DFT results

InScSe3 (P63/mmc) by PBE0 → computed minimum direct band gap 1.414 eV
ordered Hf0.5Zr0.5Se2 (P-4m2, No. 115) by PBE0@PBE → computed minimum direct band gap 1.963 eV
K2 Nb1 O6 Sb1 (Pm, No. 6) by r2SCAN meta-GGA → CBM effective mass 0.27 m_0
silver manganese nickel fluoride (AgMnNiF6) (P42nm, No. 102) by PBE+U → magnetic moment 0.67 μB/atom
Ti-V-Cu-Cd compound TiVCu3Cd3 (P4mm, No. 99), at the lattice parameters of TiVCu3In3 by GGA-PBE → DOS within ~0.2 eV of E_F 0.853 states/eV per atom, spin polarization near the Fermi level -13.84 %, maximum local spin moment 1.226 Bohr magnetons
ruthenium cobalt boride (RuCoB2) (P21/m, No. 11) by DFT-LDA → computed electronic band gap 0.00 eV
indium aluminum telluride (InAlTe3) (P63/mmc, No. 194) by GGA-PBE → atomic volume 32.3 A^3/atom
ordered Zr0.5Ti0.5N (P-6m2, No. 187) by GGA-PBE → DOS within ~0.2 eV of E_F 0.289 states/eV per atom, ⟨v_F⟩ 4.084 10⁵ m/s, ħω_p (directional average) 4.307 eV, ab-plane unscreened plasma frequency 3.364 eV, c-axis Drude plasma frequency 5.746 eV, orientationally averaged ρλ figure of merit 14.36 10⁻¹⁶ Ω m²
PbCdSeTe (R3m), -1.6% uniaxial strain along [0001] by PBEsol0 → computed minimum direct band gap 1.780 eV
ordered Sc0.25In0.75N (Pm-3m, No. 221) by GGA-PBEsol → polycrystalline shear modulus in the Voigt-Reuss-Hill approximation 105.9 GPa, Young's modulus E in the Hill approximation 263.9 GPa, elastic stiffness c11 284.8 GPa, elastic stiffness c12 117.1 GPa, elastic stiffness c44 123.9 GPa
β-CuCl by GFN1-xTB (tight binding) → atomic volume 20.9 A^3/atom [observed: volume 21.25 Å³/atom (diffraction)]
potassium molybdenum selenide (KMo3Se3) (P63/m, No. 176) by GGA-PBE → computed electronic band gap 0.00 eV
ordered Ta0.25Nb0.75O2 (Cmmm, No. 65), (001) plane strained biaxially by +2% by SevenNet-l3i5 (machine-learned potential) → atomic volume 12.4 A^3/atom
strontium hafnium zirconium oxide (Sr2HfZrO6) (I4/m, No. 87), (110) plane strained biaxially by -1% by GGA-PBE → unit-cell edge length a 5.787 angstrom, lattice constant c 8.289 angstrom, crystal density 6.473 g/cm^3, average nearest-neighbor distance 2.186 angstrom, minimum first-shell distance around Zr 2.077 angstrom, longest Zr–neighbour distance in the first coordination sphere 2.118 angstrom
barium titanium tin oxide (Ba2TiSnO6) (P4/mmm, No. 123), +1.5% biaxial strain in (001), no Poisson relaxation by HSE06 hybrid DFT → computed minimum direct band gap 3.703 eV
Al1 In1 O6 Sc1 Y1 (R3, No. 146) by HSE06 hybrid DFT → computed minimum direct band gap 5.461 eV